DFT results

- MgGeSi2O7 [C2]: DFT-PBE mean atomic volume 10.6 Å^3/atom
- Sn3Si [R3m]: DFT-PBE mean atomic volume 32.2 Å^3/atom
- hexagonal ZnIn2S4 [P6_3mc]: r2SCAN+rVV10 mean atomic volume 22.7 Å^3/atom [expt.: volume = 22.63 Å³/atom (diffraction)]
- PtNiGe2 [Pmn2_1]: PET-OMat-S (machine-learned potential) mean atomic volume 15.5 Å^3/atom